When Ag3SnGe4P6 (I-42m) is calculated with r²SCAN, the bulk modulus is 69 GPa.
We ran r²SCAN on cubic BaFeO3 and found that its bulk modulus is 162 GPa. As measured, it has a bulk modulus of 120 GPa (powder X-ray diffraction in a diamond-anvil cell to 50 GPa).